Computed values

compound; space group; system; measured; method; result
FeCoPt4Ni4(110); P4mm; thickness t = 5.6 Å; -; r²SCAN; calculated band gap 0.0 eV
CuCr2Se4; Fd-3m; -; net moment = 0.719 μB/atom (give or take 0.13, at 4.2 K, by magnetisation measurement); HSE; net moment 0.8 μB/atom